Computed values

* Gd2O3 (gadolinium oxide) (space group Ia-3): r²SCAN+D3 spin moment of Gd 6.86 μB
* B1 gadolinium nitride: r²SCAN+D3 spin moment of Gd 6.92 μB [experiment: GdN (Fm-3m): ordered moment = 7 μB (film, 79.4 nm, for Gd, SQUID saturation magnetisation)]
* orthorhombic gadolinium scandate: optB88-vdW spin moment of Gd 6.79 μB
* GaGd4S9Sb (space group Aea2): rVV10 spin moment of Gd 6.88 μB